Calculated properties

- CHfTi [Cmmm]: LDA (remark: doubtful: it includes the strain energy of another functional's geometry) formation energy per atom -0.68 eV atom⁻¹
- HfTiN2 [R3m]: PBEsol compression modulus 206 GPa
- C15 LaPt₂: PBEsol unit-cell edge length a 7.745 Å, density 15.13 g/cm^3, average nearest-neighbor distance 2.896 Å [expt.: a = 7.781 Å (diffraction)]
- fcc Ca [Fm-3m], -1% biaxial strain in the (111) plane: r²SCAN cell volume per atom 42.5 A^3/atom [expt.: unstrained Ca (Fm-3m): volume 43.93 Å³/atom (298 K, diffraction)]
- N₄NbTi₃ [Cmmm]: PBE cell volume per atom 10.0 A^3/atom
- Ag: MEAM (force field) cell volume per atom 16.9 A^3/atom [expt.: volume 17.05 Å³/atom (293 K, diffraction)]
- HfSiC2 [P-4m2], +0.75% biaxial strain in the (001) plane: LAK strain-induced change in total energy 1.239 meV per atom, mean in-plane stress (negative in compression) 2.093 GPa
- ordered Mg₀.₅Zn₀.₅Te [P-4m2]: LDA cell volume per atom 29.7 A^3/atom
- antifluorite Na2S [Fm-3m]: PBEsol cell volume per atom 23.0 A^3/atom [expt.: volume 23.39 Å³/atom (diffraction)]
- α-NiS: r²SCAN basal-plane resistivity due to electron-phonon scattering at room temperature 54.82 μΩ·cm, phonon-induced electrical resistivity in the c direction at room temperature 28.93 μΩ·cm, electron-phonon mass enhancement parameter λ 0.692, average distance an electron travels between collisions at room temperature 3.159 nm
- CuScSn [F-43m]: PBEsol density 6.487 g/cm^3, average nearest-neighbor distance 2.663 Å, unit-cell edge length a 6.150 Å, average of the 8 shortest interatomic distances from the Cu site 2.663 Å
- ordered Sn₀.₅Si₀.₅O₂ [I-4], [001] axis strained uniaxially by -2.4%: HSE06@PBE theoretical Eg 5.13 eV
- perovskite F₃KMg [Pm-3m], ε_biax = +1.6% in the (001) plane: PBEsol (remark: without LO-TO splitting) highest optical phonon frequency at Γ 498 1/cm [expt.: F3KMg (Pm-3m): highest zone-centre phonon 457 cm⁻¹ (at room temperature, by far-infrared reflectivity, on a single crystal)]
- AlInN₃Sc [P3m1], [0001] axis strained uniaxially by +1%: PBEsol compression modulus 207 GPa
- cubic BaSnO3 [Pm-3m]: PET-OMAD-S (machine-learned potential) cell volume per atom 14.0 A^3/atom [expt.: volume 13.87 Å³/atom (diffraction)]
- CdS₃Zn₂ [I-4m2]: PET-OMAD-S (machine-learned potential) compression modulus 70 GPa